Computed values

PBE0@PBE predicts that BeCd2HgTe4 in Pm (+1.5% biaxial strain in the (010) plane) has a calculated smallest direct gap of 1.801 eV.
DFT (PBE) gives Ga3AlSb4 in Amm2 (-1% uniaxial strain along [010]) an energy relative to the unstrained cell of 0.643 meV/atom and a uniaxial stress, positive in tension of -0.679 GPa.
Measurements on Pt (Fm-3m) find a C44 of 76.5 GPa (fcc), a Poisson's ratio of 0.39 (fcc, 293 K), a longitudinal speed of sound of 4.08 km/s (ultrasonic), a transverse speed of sound of 1730 m/s (293 K) and a Debye temperature of 240 K (low-temperature value). TPSS gives platinum in Fm-3m an elastic constant C44 of 72.61 GPa, a Poisson's ratio (Hill average) of 0.398, a longitudinal speed of sound in a polycrystal of 4.086 km/s, a transverse speed of sound in a polycrystal of 1.685 km/s and an elastic Debye temperature of 228.4 K.
PET-MAD-S 1.6 (machine-learned potential) predicts that magnesium tin nitride in R3m (+3% biaxial strain in the (11-20) plane) has a volume of 14.7 Å³/atom.
Experiment gives unstrained Cd2Ta2O7 (Fd-3m) a volume of 12.71 Å³/atom (diffraction). DFT (PBEsol) gives cadmium pyrotantalate in Fd-3m (+2% uniaxial strain along [110]) a volume of 12.9 Å³/atom.
In the lab, unstrained HfMn6Sn6 (P6/mmm) shows an ordered moment of 2.18 μB (powder, for Mn, 2 K, neutron diffraction). WC gives HfMn6Sn6 in P6/mmm (+1.5% biaxial strain in the (0001) plane, other dimensions held) a density of states within about 0.4 eV of the Fermi level of 0.610 states/eV per atom, a spin polarisation near the Fermi level of -2.97 % and a largest spin moment on one atom of 2.415 μB.
DFT (PBEsol) predicts that Li3OCl in Pm-3m (+2.25% biaxial strain in the (111) plane) has a lowest optical phonon at the zone centre (negative if imaginary) of 126.4 cm⁻¹ and a mean electronic relative permittivity of 3.215.
DFT (PBE) predicts that Hf2Ta3C5 in R-3m (at 1.5 GPa) has a change in volume of -0.513 %.